Calculated properties

When α-Zr is calculated with DFT-PBE, the density of states within about 0.4 eV of the Fermi level is 1.077 states/eV per atom.
We ran HSE06@PBE on wurtzite GaP and found that its calculated band gap is 2.03 eV. When GaP (P63mc) is measured, the band gap is 2.19 eV (nanostructure, film, 10 K, photoluminescence excitation).
We ran Stillinger-Weber (force field) on the (100) surface of Zn5Se3Te2 (Imm2) (8.2 Å film) and found that its surface energy is 0.82 J/m2.
When Ge substituting for Si (GeSi) (4-fold site) in CoNiSi4 (R-3m) (1 out of 16) is calculated with DFT-PBEsol, the lattice constant a is 3.783 Å, the lattice constant c is 18.55 Å, the mean distance from the doped site to its 4 nearest neighbours is 2.349 Å and the change in volume per atom is 0.989 %.